Simulation summary

* YSc₂In₃N₆ (C2/m): SevenNet-l3i5+D3(BJ) (machine-learned potential) B_0 180 GPa
* SnHf₃O₈ (P3m1): LDA calculated max. energy gap near E_F 3.874 eV, calculated energy of the lowest unoccupied state relative to the highest occupied state 3.874 eV
* HfZrO₄ (Pban): PBE (remark: doubtful) average distance from Hf to its 4 nearest neighbors 2.073 Å
* TiMoC (P3m1), (11-20) face, 6.0 Å film: PBEsol average nearest-neighbor distance ⟨d_NN⟩ 2.036 Å, film thickness t from the outermost nuclear positions 4.486 Å, smallest interatomic separation 1.969 Å
* TiTaSi₄ (F222), (110) face, 6.2 Å film: PBEsol work function 4.29 eV
* TiMoCu₂ (Pmn2₁), (100) face, 8.8 Å film: PBEsol (remark: doubtful: it includes the strain energy of another functional's geometry) surface energy γ 1.94 J/m2
* Td-WTe₂, two-dimensional crystal, 1 layer: vdW-DF2 calculated E_g 0.00 eV [experiment: WTe2 (Pmn21): band gap 0.07 eV (nanostructure, 1 layer, micro-focus laser ARPES at 30-40 K)]
* β-Ge₃N₄: PBEsol lattice constant a 8.051 Å, c-axis lattice parameter 3.082 Å, calculated density 5.258 g cm⁻³, average nearest-neighbor distance ⟨d_NN⟩ 1.836 Å, smallest interatomic separation 1.833 Å [experiment: a = 8.028, c = 3.077 Å (β); Ge3N4 (rhombohedral, R-3): density 5.25 g/cm³ (pycnometry)]
* MgZn₂O₃ (Imm2), (010) face, 19.6 Å film: rigid-ion Morse (force field) surface energy γ 1.28 J/m2
* Sb₂Te₃ (R-3m), two-dimensional crystal, 3 layers: HSE06 electron affinity χ 4.33 eV
* SiGe₅N₈ (Pm), neutral germanium vacancy (V_{Ge}) (site 4 of 5), 42-atom cell: PBE average outward displacement of the defect's nearest neighbors 0.007 Å, maximum atomic displacement in the host lattice 0.279 Å
* Ni₃Si (Pm-3m), neutral hydrogen interstitial (Hᵢ), 32-atom cell: PBE maximum atomic displacement in the host lattice 0.027 Å